Relaxed structures from a DFT study of K on Cd's site in CdS (F-43m)

They can include metastable forms and reference structures, such as a clean host or a free molecule. Learned potentials proposed many of the starting structures, and made any amorphous part.

A periodic cell (Cd26KS27, net moment 1 μB), relaxed in DD-RSH-CAM:
54
Lattice="-8.8163 0 8.8163 0 8.8163 8.8163 -8.8163 8.8163 0" pbc="T T T"
Cd -5.935 3.141 2.889
Cd -3.063 0.214 3.055
Cd -8.902 5.859 3.12
S -4.418 4.499 4.413
S -7.38 7.383 4.434
S -10.318 10.382 4.48
Cd -5.787 0.296 5.783
Cd -2.895 3.141 5.93
Cd -11.736 5.835 5.905
Cd -5.915 5.928 5.907
Cd -8.847 8.864 5.894
Cd -5.859 11.714 5.856
Cd -8.862 2.859 6.006
S -10.299 7.352 7.346
S -7.362 4.413 7.357
S -4.44 7.383 7.375
S -7.378 10.33 7.372
S -13.162 10.41 7.354
S -10.233 13.442 7.393
Cd -14.478 5.819 8.743
Cd -8.831 5.884 8.825
Cd -11.743 8.868 8.797
Cd -5.903 8.863 8.838
Cd -8.818 11.856 8.811
K -8.774 16.696 8.782
Cd -6.011 2.865 8.858
Cd -3.125 5.863 8.897
S -16.247 10.141 10.205
S -7.396 13.442 10.229
S -10.294 4.403 10.29
S -13.205 7.381 10.257
S -7.348 7.35 10.295
S -10.26 10.336 10.257
S -4.486 10.382 10.311
S -13.311 13.109 10.304
S -10.755 15.93 10.752
Cd -8.812 2.828 11.632
Cd -5.909 5.835 11.732
Cd -11.74 5.929 11.736
Cd -14.74 8.86 11.718
Cd -8.801 8.867 11.735
Cd -11.775 11.729 11.771
S -16.147 13.077 13.123
S -10.258 7.382 13.202
S -13.22 10.219 13.22
S -7.355 10.408 13.157
S -10.307 13.107 13.312
S -13.274 16.107 13.272
Cd -8.747 5.822 14.475
Cd -11.72 8.86 14.739
S -15.62 15.868 15.619
S -13.123 13.075 16.146
S -10.203 10.135 16.248
Cd -11.634 11.64 17.623

A periodic cell (Cd26KS27, charge +2, net moment 1 μB), relaxed in DD-RSH-CAM:
54
Lattice="-8.8163 0 8.8163 0 8.8163 8.8163 -8.8163 8.8163 0" pbc="T T T"
Cd -5.882 3.144 2.937
Cd -3.052 0.161 3.039
Cd -5.683 8.521 3.133
S -4.401 4.596 4.416
S -7.447 7.4 4.416
S -10.332 10.399 4.419
Cd -5.78 0.163 5.768
Cd -3.062 8.513 5.753
Cd -2.933 3.125 5.885
Cd -11.722 5.835 5.909
Cd -5.874 6.028 5.901
Cd -8.877 8.94 5.891
Cd -5.871 11.687 5.897
Cd -8.675 3.011 5.992
S -10.33 7.419 7.302
S -13.215 10.4 7.304
S -7.34 4.629 7.351
S -7.371 10.312 7.387
S -10.25 13.383 7.384
S -4.383 7.383 7.485
S -9.605 1.663 8.029
Cd -6.048 2.946 8.667
K -8.967 16.382 8.662
Cd -8.819 6.081 8.814
Cd -11.741 8.939 8.755
Cd -8.809 11.84 8.823
Cd -5.883 8.931 8.891
Cd -11.984 14.488 8.937
Cd -11.641 3.011 8.96
S -8.126 1.587 9.504
S -13.217 7.399 10.186
S -10.28 4.627 10.294
S -7.297 7.404 10.335
S -10.244 10.312 10.261
S -4.422 10.417 10.332
S -13.396 12.958 10.327
S -7.376 13.395 10.256
S -10.824 15.785 10.798
Cd -8.967 2.941 11.586
Cd -5.918 5.8 11.715
Cd -11.732 6.026 11.759
Cd -8.742 8.929 11.75
Cd -11.734 11.688 11.76
Cd -8.905 14.576 11.935
S -16.122 12.956 13.051
S -10.146 7.38 13.249
S -7.302 10.416 13.211
S -13.237 16.042 13.216
S -13.185 10.184 13.263
S -10.314 13.041 13.358
Cd -17.513 14.484 14.463
S -15.648 15.781 15.621
S -13.089 13.039 16.134
Cd -14.511 14.574 17.542

A periodic cell (Cd26KS27, charge -1), relaxed in HSE06:
54
Lattice="-8.8163 0 8.8163 0 8.8163 8.8163 -8.8163 8.8163 0" pbc="T T T"
Cd -2.965 0.014 2.969
Cd -8.834 5.842 2.999
S -4.412 4.405 4.405
S -7.344 7.339 4.413
S -10.292 10.294 4.412
Cd -5.847 0.015 5.85
Cd -2.932 2.954 5.885
Cd -5.881 5.881 5.883
Cd -8.819 8.824 5.874
S -7.347 4.399 7.338
S -10.287 7.343 7.346
S -4.415 7.344 7.34
S -13.222 10.295 7.342
S -7.353 10.292 7.347
S -10.292 13.245 7.341
Cd -5.89 2.941 8.832
Cd -14.633 5.84 8.798
Cd -8.82 5.862 8.813
Cd -2.996 5.854 8.829
Cd -11.759 8.824 8.814
Cd -5.881 8.819 8.817
Cd -8.82 11.786 8.814
K -8.769 17.397 8.857
S -10.295 4.399 10.286
S -13.219 7.338 10.289
S -7.351 7.335 10.283
S -10.286 10.291 10.281
S -4.416 10.286 10.287
S -13.252 13.201 10.292
S -7.345 13.24 10.288
S -16.019 10.398 10.43
S -10.523 15.929 10.524
Cd -8.803 2.938 11.742
Cd -5.887 11.762 11.747
Cd -11.749 5.88 11.753
Cd -14.66 8.834 11.788
Cd -8.816 8.819 11.752
Cd -11.766 11.777 11.758
Cd -14.68 14.698 11.77
S -10.294 7.345 13.218
S -13.21 10.293 13.238
S -7.347 10.286 13.217
S -16.159 13.2 13.196
S -13.222 16.157 13.227
S -10.294 13.188 13.256
Cd -8.807 5.853 14.635
Cd -11.752 8.847 14.697
Cd -8.836 11.739 14.709
Cd -14.692 11.776 14.681
Cd -11.762 14.694 14.686
S -15.921 15.924 15.921
S -10.364 10.359 16.085
S -13.192 13.186 16.154
Cd -11.74 11.738 17.613

A periodic cell (Cd26KS27, charge -1), relaxed in DD-RSH-CAM:
54
Lattice="-8.8163 0 8.8163 0 8.8163 8.8163 -8.8163 8.8163 0" pbc="T T T"
Cd -2.961 0.013 2.96
Cd -8.83 5.843 2.995
S -4.411 4.406 4.406
S -7.343 7.34 4.414
S -10.295 10.294 4.414
Cd -5.855 0.013 5.855
Cd -2.934 2.954 5.883
Cd -5.88 5.882 5.88
Cd -8.818 8.826 5.87
S -7.343 4.404 7.339
S -10.287 7.343 7.346
S -4.417 7.342 7.34
S -13.22 10.294 7.339
S -7.353 10.29 7.348
S -10.292 13.239 7.342
Cd -5.891 2.935 8.827
Cd -14.637 5.841 8.801
Cd -8.818 5.865 8.815
Cd -2.989 5.855 8.828
Cd -11.763 8.825 8.814
Cd -5.875 8.824 8.817
Cd -8.818 11.785 8.815
K -8.771 17.426 8.855
S -10.294 4.403 10.289
S -13.22 7.339 10.288
S -7.35 7.34 10.283
S -10.285 10.29 10.28
S -4.419 10.291 10.291
S -13.251 13.196 10.289
S -7.345 13.237 10.288
S -16.031 10.393 10.417
S -10.507 15.936 10.512
Cd -8.807 2.932 11.741
Cd -5.885 11.767 11.748
Cd -11.753 5.881 11.752
Cd -14.669 8.835 11.779
Cd -8.816 8.823 11.758
Cd -11.766 11.771 11.761
Cd -14.682 14.693 11.768
S -10.294 7.342 13.217
S -13.212 10.284 13.238
S -7.342 10.291 13.214
S -16.162 13.195 13.197
S -13.223 16.16 13.225
S -10.29 13.184 13.258
Cd -8.806 5.853 14.644
Cd -11.75 8.842 14.7
Cd -8.83 11.736 14.714
Cd -14.689 11.771 14.683
Cd -11.765 14.69 14.684
S -15.933 15.932 15.937
S -10.365 10.357 16.084
S -13.19 13.182 16.158
Cd -11.736 11.735 17.619

A periodic cell (Cd26KS27, charge +1), relaxed in HSE06:
54
Lattice="-8.8163 0 8.8163 0 8.8163 8.8163 -8.8163 8.8163 0" pbc="T T T"
Cd -2.925 3.13 0.244
Cd -5.801 2.957 3.015
Cd -5.772 8.507 3.045
S -4.367 4.513 4.448
S -7.405 7.344 4.439
S -10.305 10.319 4.385
Cd -3.286 8.567 5.532
Cd -2.924 2.988 5.89
Cd -8.572 3.129 5.892
Cd -5.771 6.029 5.916
Cd -8.854 8.904 5.884
Cd -5.903 11.736 5.933
S -10.32 7.398 7.311
S -13.247 10.319 7.326
S -7.263 4.679 7.365
S -7.336 10.263 7.39
S -10.259 13.239 7.374
S -4.274 7.403 7.475
K -0.927 8.017 7.894
S -9.609 2.084 8.024
Cd -6.03 2.933 8.68
Cd -8.807 6.071 8.826
Cd -11.748 8.904 8.777
Cd -8.785 11.785 8.846
Cd -5.824 14.575 8.803
Cd -5.828 8.903 8.898
Cd -11.836 14.467 9.008
S -8.166 1.661 9.465
S -13.195 7.346 10.225
S -7.284 7.406 10.349
S -10.242 10.263 10.296
S -13.374 13.005 10.319
S -7.287 13.177 10.344
S -10.268 4.679 10.369
S -4.321 10.31 10.367
S -10.443 15.892 10.506
Cd -8.952 2.934 11.601
Cd -11.698 11.734 11.73
Cd -8.735 8.902 11.804
Cd -8.825 14.573 11.81
Cd -14.689 14.656 11.761
Cd -11.737 17.553 11.812
Cd -11.718 6.031 11.859
S -13.33 10.28 13.119
S -16.132 13.008 13.076
S -13.222 16.077 13.228
S -7.265 10.31 13.309
S -10.29 13.099 13.312
S -10.16 7.403 13.358
Cd -17.444 14.47 14.614
Cd -11.746 14.67 14.7
Cd -14.638 17.553 14.712
S -15.947 15.897 16.008
S -13.136 13.1 16.158

A periodic cell (Cd26KS27, atomic moments summing to 0.7 μB), relaxed in HSE06:
54
Lattice="-8.8163 0 8.8163 0 8.8163 8.8163 -8.8163 8.8163 0" pbc="T T T"
Cd -5.922 3.094 2.894
Cd -3.042 0.214 3.03
Cd -8.882 5.831 3.118
S -4.409 4.478 4.407
S -7.37 7.375 4.42
S -10.291 10.37 4.455
Cd -5.786 0.213 5.778
Cd -2.899 3.092 5.917
Cd -11.739 5.846 5.895
Cd -5.902 5.922 5.894
Cd -8.834 8.854 5.889
Cd -8.845 2.862 5.994
S -10.292 7.349 7.341
S -13.177 10.372 7.343
S -7.353 4.409 7.35
S -4.425 7.376 7.363
S -7.366 10.324 7.361
S -10.249 13.401 7.386
Cd -14.518 5.831 8.749
Cd -11.638 2.864 8.783
Cd -5.991 2.868 8.845
Cd -8.818 5.888 8.814
Cd -11.743 8.854 8.8
Cd -5.895 8.855 8.826
Cd -8.819 11.833 8.812
K -8.813 16.785 8.818
Cd -3.121 5.838 8.877
S -16.226 10.186 10.224
S -7.389 13.398 10.244
S -10.282 4.409 10.279
S -13.213 7.373 10.263
S -7.344 7.353 10.288
S -10.269 10.325 10.267
S -4.462 10.374 10.284
S -13.309 13.11 10.306
S -10.759 15.889 10.759
Cd -8.789 2.868 11.644
Cd -5.904 5.845 11.728
Cd -11.735 5.923 11.732
Cd -14.734 8.873 11.715
Cd -8.805 8.855 11.738
Cd -11.777 11.735 11.777
S -16.143 13.111 13.139
S -10.266 7.376 13.21
S -13.227 10.233 13.223
S -7.347 10.372 13.171
S -13.228 16.111 13.221
S -10.306 13.107 13.314
Cd -8.756 5.835 14.512
Cd -11.721 8.872 14.727
Cd -14.673 11.735 14.671
S -15.692 15.889 15.688
S -13.137 13.108 16.142
S -10.224 10.175 16.222

A periodic cell (Cd26KS27, charge -1), relaxed in HSE06:
54
Lattice="-8.8163 0 8.8163 0 8.8163 8.8163 -8.8163 8.8163 0" pbc="T T T"
Cd -5.882 2.954 2.933
Cd -2.962 0.014 2.961
Cd -8.826 5.854 2.987
S -4.405 4.406 4.41
S -7.339 7.341 4.414
S -10.29 10.29 4.417
Cd -5.856 0.014 5.856
Cd -8.826 2.933 5.891
Cd -2.931 2.951 5.884
Cd -5.88 5.882 5.88
Cd -8.817 8.823 5.874
S -7.338 4.402 7.343
S -10.283 7.339 7.349
S -4.412 7.339 7.344
S -13.214 10.291 7.342
S -10.288 13.237 7.345
S -7.348 10.289 7.353
Cd -11.742 2.935 8.805
Cd -2.995 5.842 8.831
Cd -14.645 5.856 8.804
Cd -8.814 5.865 8.818
Cd -11.758 8.823 8.815
Cd -5.869 8.825 8.818
Cd -14.713 11.736 8.83
Cd -8.815 11.786 8.818
K -8.861 17.421 8.779
S -10.29 4.402 10.294
S -13.217 7.341 10.293
S -7.345 7.343 10.287
S -10.28 10.29 10.285
S -4.412 10.294 10.293
S -13.258 13.182 10.291
S -7.34 13.239 10.291
S -16.083 10.357 10.365
S -10.518 15.931 10.513
Cd -14.7 8.843 11.748
Cd -17.618 11.736 11.735
Cd -11.752 5.882 11.752
Cd -8.814 8.826 11.762
Cd -11.76 11.771 11.766
Cd -14.684 14.691 11.764
S -10.289 7.34 13.22
S -13.237 10.283 13.212
S -7.338 10.293 13.219
S -16.159 13.184 13.192
S -13.226 16.16 13.224
S -10.287 13.195 13.251
Cd -8.802 5.844 14.639
Cd -11.779 8.836 14.671
Cd -14.683 11.771 14.688
Cd -11.767 14.694 14.68
S -15.94 15.936 15.935
S -10.416 10.394 16.033
S -13.199 13.196 16.16

A periodic cell (Cd26KS27, atomic moments summing to 0.7 μB), relaxed in HSE06:
54
Lattice="-8.8163 0 8.8163 0 8.8163 8.8163 -8.8163 8.8163 0" pbc="T T T"
Cd -5.934 3.139 2.89
Cd -3.061 0.215 3.053
Cd -8.902 5.86 3.118
S -4.417 4.499 4.413
S -7.379 7.383 4.434
S -10.317 10.381 4.479
Cd -5.788 0.287 5.784
Cd -2.897 3.139 5.929
Cd -11.74 5.838 5.903
Cd -5.915 5.928 5.907
Cd -8.847 8.863 5.895
Cd -8.863 2.86 6.006
S -10.3 7.351 7.346
S -7.362 4.411 7.358
S -4.439 7.383 7.374
S -7.377 10.329 7.371
S -13.165 10.406 7.352
S -10.235 13.438 7.391
Cd -14.483 5.825 8.74
Cd -8.831 5.885 8.825
Cd -11.744 8.867 8.796
Cd -5.903 8.863 8.838
Cd -8.818 11.855 8.811
K -8.776 16.69 8.783
Cd -6.011 2.865 8.859
Cd -3.123 5.864 8.896
S -16.248 10.144 10.204
S -7.394 13.438 10.231
S -10.294 4.402 10.29
S -7.348 7.349 10.296
S -13.206 7.38 10.257
S -10.26 10.335 10.258
S -4.485 10.38 10.311
S -13.31 13.111 10.304
S -10.755 15.929 10.752
Cd -8.811 2.829 11.632
Cd -5.907 5.838 11.736
Cd -11.74 5.93 11.736
Cd -14.742 8.863 11.715
Cd -8.8 8.866 11.737
Cd -11.775 11.728 11.771
S -16.148 13.078 13.125
S -10.259 7.381 13.203
S -13.22 10.216 13.22
S -7.353 10.405 13.16
S -10.307 13.109 13.31
S -13.268 16.111 13.266
Cd -8.744 5.827 14.48
Cd -11.717 8.863 14.74
Cd -14.675 11.716 14.671
S -15.624 15.868 15.623
S -13.125 13.076 16.147
S -10.202 10.138 16.25
Cd -11.634 11.642 17.622

A periodic cell (Cd26KS27, charge +2, atomic moments summing to 0.7 μB), relaxed in HSE06:
54
Lattice="-8.8163 0 8.8163 0 8.8163 8.8163 -8.8163 8.8163 0" pbc="T T T"
Cd -5.88 3.141 2.938
Cd -3.05 0.157 3.037
Cd -5.669 8.508 3.147
S -4.401 4.593 4.417
S -7.45 7.399 4.415
S -10.332 10.396 4.417
Cd -3.076 8.498 5.738
Cd -5.781 0.159 5.77
Cd -2.935 3.12 5.884
Cd -11.726 5.839 5.905
Cd -5.871 6.032 5.897
Cd -8.879 8.941 5.891
Cd -5.874 11.691 5.899
Cd -8.676 3.012 5.992
S -7.338 4.631 7.348
S -10.33 7.417 7.302
S -13.218 10.396 7.304
S -7.371 10.312 7.387
S -10.252 13.377 7.381
S -4.384 7.381 7.488
S -9.604 1.669 8.031
Cd -6.048 2.947 8.667
K -8.966 16.383 8.663
Cd -8.819 6.081 8.814
Cd -11.74 8.94 8.754
Cd -8.809 11.841 8.823
Cd -5.883 8.932 8.892
Cd -11.978 14.49 8.94
Cd -11.641 3.012 8.959
S -8.125 1.593 9.505
S -13.217 7.397 10.183
S -10.283 4.63 10.296
S -7.297 7.402 10.335
S -10.244 10.311 10.261
S -4.42 10.414 10.332
S -13.396 12.961 10.326
S -7.374 13.39 10.258
S -10.82 15.786 10.797
Cd -8.967 2.942 11.585
Cd -5.915 5.805 11.719
Cd -8.74 8.93 11.749
Cd -11.736 6.029 11.762
Cd -11.732 11.692 11.757
Cd -8.906 14.578 11.929
S -16.123 12.958 13.052
S -10.143 7.378 13.248
S -7.301 10.413 13.213
S -13.236 16.048 13.216
S -13.185 10.191 13.262
S -10.313 13.043 13.357
Cd -17.51 14.485 14.469
S -15.65 15.782 15.625
S -13.09 13.041 16.134
Cd -14.517 14.576 17.541

A periodic cell (Cd26KS27, charge +1), relaxed in DD-RSH-CAM:
54
Lattice="-8.8163 0 8.8163 0 8.8163 8.8163 -8.8163 8.8163 0" pbc="T T T"
Cd -2.924 3.127 0.244
Cd -5.799 2.955 3.018
Cd -5.783 8.525 3.035
S -4.367 4.519 4.449
S -7.404 7.348 4.437
S -10.305 10.32 4.385
Cd -3.272 8.59 5.547
Cd -2.924 2.99 5.891
Cd -8.572 3.124 5.892
Cd -5.772 6.034 5.922
Cd -8.856 8.901 5.885
Cd -5.902 11.734 5.928
S -10.321 7.397 7.31
S -13.248 10.321 7.326
S -7.265 4.677 7.364
S -7.334 10.263 7.388
S -10.257 13.243 7.378
S -4.266 7.407 7.478
K -0.926 8.016 7.895
S -9.608 2.074 8.025
Cd -6.038 2.928 8.681
Cd -8.808 6.071 8.827
Cd -11.747 8.901 8.775
Cd -8.783 11.784 8.849
Cd -5.821 14.571 8.8
Cd -5.828 8.902 8.898
Cd -11.84 14.466 9.013
S -8.176 1.648 9.455
S -13.198 7.349 10.227
S -7.285 7.409 10.347
S -10.243 10.262 10.297
S -13.38 13.001 10.32
S -7.282 13.178 10.346
S -10.269 4.678 10.369
S -4.321 10.308 10.368
S -10.434 15.896 10.497
Cd -8.951 2.928 11.594
Cd -11.701 11.733 11.729
Cd -8.736 8.901 11.805
Cd -8.825 14.57 11.81
Cd -14.691 14.657 11.758
Cd -11.733 17.55 11.81
Cd -11.714 6.036 11.861
S -13.33 10.282 13.117
S -16.13 13.003 13.069
S -13.223 16.078 13.226
S -7.264 10.307 13.31
S -10.291 13.097 13.312
S -10.156 7.408 13.368
Cd -17.439 14.467 14.61
Cd -11.747 14.67 14.698
Cd -14.64 17.55 14.715
S -15.956 15.9 16.016
S -13.134 13.097 16.154

A periodic cell (Cd26KS27, atomic moments summing to 0.7 μB), relaxed in DD-RSH-CAM:
54
Lattice="-8.8163 0 8.8163 0 8.8163 8.8163 -8.8163 8.8163 0" pbc="T T T"
Cd -5.92 3.091 2.894
Cd -3.048 0.218 3.036
Cd -8.88 5.827 3.119
S -4.41 4.477 4.407
S -7.371 7.377 4.419
S -10.288 10.373 4.453
Cd -5.78 0.219 5.772
Cd -2.898 3.09 5.915
Cd -11.734 5.842 5.897
Cd -5.905 5.922 5.897
Cd -8.834 8.855 5.888
Cd -8.851 2.861 6
S -10.291 7.351 7.342
S -13.178 10.377 7.346
S -7.354 4.407 7.352
S -4.424 7.377 7.364
S -7.368 10.324 7.363
S -10.249 13.403 7.384
Cd -11.632 2.863 8.779
Cd -14.515 5.828 8.75
Cd -8.817 5.887 8.813
Cd -11.744 8.857 8.799
Cd -5.894 8.855 8.826
Cd -8.819 11.836 8.811
K -8.813 16.785 8.818
Cd -5.996 2.868 8.851
Cd -3.123 5.835 8.876
S -16.233 10.172 10.218
S -7.388 13.4 10.244
S -10.28 4.409 10.277
S -13.214 7.376 10.262
S -7.345 7.354 10.287
S -10.267 10.327 10.265
S -4.46 10.378 10.28
S -13.309 13.108 10.305
S -10.758 15.896 10.758
Cd -8.786 2.868 11.639
Cd -5.908 5.841 11.724
Cd -11.734 5.922 11.73
Cd -14.732 8.876 11.718
Cd -8.805 8.857 11.74
Cd -11.775 11.736 11.775
S -16.144 13.11 13.138
S -10.265 7.379 13.211
S -13.227 10.238 13.224
S -7.35 10.377 13.173
S -13.229 16.101 13.221
S -10.305 13.105 13.314
Cd -8.757 5.832 14.51
Cd -11.723 8.874 14.727
Cd -14.676 11.737 14.673
S -15.693 15.896 15.689
S -13.137 13.106 16.143
S -10.218 10.161 16.23

A periodic cell (Cd26KS27, charge -1), relaxed in DD-RSH-CAM:
54
Lattice="-8.8163 0 8.8163 0 8.8163 8.8163 -8.8163 8.8163 0" pbc="T T T"
Cd -5.884 2.952 2.932
Cd -2.957 0.014 2.956
Cd -8.828 5.859 2.987
S -4.406 4.406 4.41
S -7.338 7.343 4.414
S -10.288 10.289 4.417
Cd -5.861 0.015 5.86
Cd -8.827 2.929 5.897
Cd -5.88 5.882 5.882
Cd -8.816 8.821 5.875
Cd -11.748 11.766 5.886
S -7.339 4.402 7.344
S -10.283 7.34 7.35
S -4.412 7.341 7.344
S -13.215 10.29 7.345
S -10.287 13.238 7.346
S -7.348 10.289 7.353
Cd -2.996 5.844 8.833
Cd -14.646 5.86 8.803
Cd -8.813 5.866 8.817
Cd -11.757 8.824 8.816
Cd -5.87 8.824 8.817
Cd -14.717 11.732 8.832
Cd -8.815 11.784 8.818
K -8.859 17.426 8.78
S -10.288 4.403 10.292
S -13.218 7.345 10.293
S -7.345 7.343 10.287
S -10.28 10.29 10.284
S -4.412 10.293 10.29
S -13.259 13.18 10.29
S -7.342 13.241 10.29
S -16.092 10.35 10.357
S -10.506 15.941 10.501
Cd -14.704 8.846 11.744
Cd -17.617 11.733 11.731
Cd -11.752 5.884 11.752
Cd -8.815 8.826 11.761
Cd -11.76 11.769 11.765
Cd -14.683 14.69 11.763
S -10.289 7.343 13.22
S -13.237 10.282 13.21
S -7.341 10.293 13.22
S -16.158 13.182 13.19
S -13.226 16.162 13.225
S -10.285 13.193 13.251
Cd -8.801 5.845 14.638
Cd -11.775 8.838 14.674
Cd -14.683 11.767 14.687
Cd -11.765 14.692 14.68
S -15.952 15.946 15.946
S -10.404 10.382 16.045
S -13.198 13.194 16.161
Cd -11.736 11.747 17.619

A periodic cell (Cd26KS27, atomic moments summing to 0.7 μB), relaxed in DD-RSH-CAM:
54
Lattice="-8.8163 0 8.8163 0 8.8163 8.8163 -8.8163 8.8163 0" pbc="T T T"
Cd -5.934 3.14 2.893
Cd -3.064 0.216 3.056
Cd -8.899 5.861 3.116
S -4.417 4.498 4.413
S -7.38 7.385 4.434
S -10.317 10.385 4.479
Cd -5.781 0.294 5.777
Cd -2.899 3.14 5.93
Cd -11.735 5.834 5.904
Cd -5.916 5.927 5.908
Cd -8.849 8.865 5.893
Cd -5.862 11.719 5.859
Cd -8.87 2.859 6.013
S -10.3 7.352 7.347
S -7.365 4.41 7.359
S -4.439 7.385 7.375
S -7.379 10.329 7.373
S -13.167 10.411 7.356
S -10.234 13.443 7.391
Cd -14.478 5.821 8.747
Cd -8.832 5.883 8.825
Cd -11.744 8.87 8.796
Cd -5.9 8.865 8.841
Cd -8.817 11.858 8.809
K -8.773 16.691 8.78
Cd -6.018 2.865 8.866
Cd -3.122 5.865 8.894
S -16.253 10.128 10.198
S -7.394 13.442 10.23
S -10.293 4.399 10.289
S -13.207 7.384 10.258
S -7.349 7.351 10.295
S -10.258 10.337 10.256
S -4.484 10.385 10.311
S -13.309 13.109 10.302
S -10.749 15.936 10.746
Cd -8.809 2.822 11.625
Cd -5.908 5.834 11.73
Cd -11.738 5.928 11.734
Cd -14.741 8.865 11.72
Cd -8.8 8.869 11.738
Cd -11.773 11.731 11.769
S -16.15 13.076 13.122
S -10.26 7.384 13.204
S -13.22 10.222 13.22
S -7.358 10.41 13.162
S -10.304 13.107 13.309
S -13.272 16.103 13.27
Cd -8.75 5.823 14.475
Cd -11.722 8.864 14.74
S -15.624 15.872 15.623
S -13.122 13.075 16.149
S -10.196 10.121 16.254
Cd -11.627 11.634 17.619

A periodic cell (Cd26KS27, charge +2, atomic moments summing to 0.7 μB), relaxed in DD-RSH-CAM with forces of up to 0.19 eV/Å left:
54
Lattice="-8.8163 0 8.8163 0 8.8163 8.8163 -8.8163 8.8163 0" pbc="T T T"
Cd -5.887 3.152 2.93
Cd -3.047 0.166 3.036
Cd -5.685 8.533 3.132
S -4.402 4.6 4.415
S -7.452 7.407 4.415
S -10.336 10.4 4.423
Cd -3.077 8.518 5.739
Cd -5.78 0.174 5.771
Cd -2.928 3.136 5.889
Cd -11.722 5.828 5.91
Cd -5.877 6.036 5.899
Cd -8.883 8.941 5.897
Cd -5.878 11.698 5.902
Cd -8.681 2.999 6.006
S -7.337 4.628 7.349
S -10.331 7.41 7.303
S -13.21 10.403 7.301
S -7.373 10.319 7.39
S -10.248 13.4 7.385
S -4.393 7.39 7.483
S -9.593 1.624 8.042
Cd -6.056 2.93 8.668
K -8.927 16.339 8.701
Cd -8.818 6.077 8.818
Cd -11.737 8.94 8.751
Cd -8.808 11.853 8.821
Cd -5.886 8.933 8.898
Cd -11.993 14.498 8.934
Cd -11.628 2.996 8.955
S -8.132 1.562 9.497
S -13.218 7.405 10.182
S -10.282 4.623 10.297
S -7.294 7.398 10.339
S -10.239 10.317 10.257
S -4.424 10.419 10.336
S -13.402 12.952 10.316
S -7.379 13.413 10.253
S -10.832 15.785 10.807
Cd -8.965 2.922 11.577
Cd -8.736 8.932 11.749
Cd -11.726 11.698 11.75
Cd -14.734 14.605 11.716
Cd -11.732 6.033 11.754
Cd -8.91 14.577 11.942
S -16.133 12.949 13.045
S -10.149 7.387 13.241
S -7.299 10.422 13.21
S -13.237 16.038 13.218
S -13.19 10.206 13.256
S -10.31 13.033 13.367
Cd -17.516 14.493 14.454
S -15.637 15.782 15.609
S -13.081 13.032 16.14
Cd -14.506 14.576 17.538
